Simulation summary

compound  symmetry  system  theory  ionization potential [eV]  measured
orthorhombic Al2GaSb3  Imm2, #44  (010) facet, film thickness 13.1 Å  LAK  4.88  -
zinc-blende GaP  F-43m  (110) surface, 3.9 Å film  DFT (PBE)  5.59  ionisation energy 6.01 eV ((110) face)
zinc-blende cadmium monosulfide  -  (110) facet, film thickness 6.3 Å  HSE06@PBE  6.57  CdS (phase not stated): ionisation energy 6.7 eV (single crystal, (110) face, 1x1 surface)
rhombohedral ordered Sn0.5Ge0.5Se0.5Te0.5  R3m, #160  (010) facet, film thickness 8.4 Å  PW91  4.75  -